{"compound": "westerveldite (FeAs)", "system": "(100) biaxial strain, ε = -0.75%", "method": "GGA-PBEsol", "maximum first-shell As–neighbour separation r_max [Å]": 2.445, "(100) out-of-plane strain [%]": 0.615}
{"compound": "hcp Nb", "space_group": "P63/mmc", "method": "GGA-PBE", "cell volume per atom [Å^3/atom]": 18.6, "experiment": "Nb (Im-3m): volume 18.56 Å³/atom (diffraction)"}
{"compound": "monoclinic ScAlSi2O7", "space_group": "C2", "method": "GGA-PBEsol", "average distance from the Al site to its 6 nearest neighbors [Å]": 1.929}
{"compound": "InAl3N4", "space_group": "P-6m2", "method": "GW (G0W0 from PBEsol)", "calculated direct gap Eg,dir [eV]": 3.216}
{"compound": "tetragonal CdSnO2", "space_group": "P4mm", "method": "PBE+D3(BJ)", "remark": "doubtful", "lattice constant c [Å]": 4.280}
{"compound": "monoclinic ordered Mg0.375Cd0.5Hg0.125Se", "space_group": "Pm", "method": "SevenNet-0 (machine-learned potential)", "ΔEf [eV/atom]": -0.81}
{"compound": "triclinic KMnSe2O8", "space_group": "P-1", "method": "PBE+U", "ΔEf [eV/atom]": -1.52}
{"compound": "cubic MgO2", "space_group": "Fm-3m", "method": "RPBE", "cell volume per atom [Å^3/atom]": 10.5}